crystal & symmetry & case & functional & result & lab value \\
\hline
MnCoNi$_{2}$ & #47 & uniaxial strain ε = -3% along [001] & GGA-PBE & largest Co–ligand distance in the first coordination shell 2.504 Å; average lateral strain 0.704 % & - \\
Na2O & Pn-3m & - & DFT-LDA & cell volume per atom 19.9 Å³ per atom & Na2O (Fm-3m): volume = 14.25 Å³/atom (diffraction) \\
Hg$_{2}$SeTe & #156 & - & RPBE & cell volume per atom 35.5 Å³ per atom & - \\
SnBr4 & P21/c & at 4 GPa & HSE06@PBE & computed E$_{g}$ (direct) 3.253 eV & - \\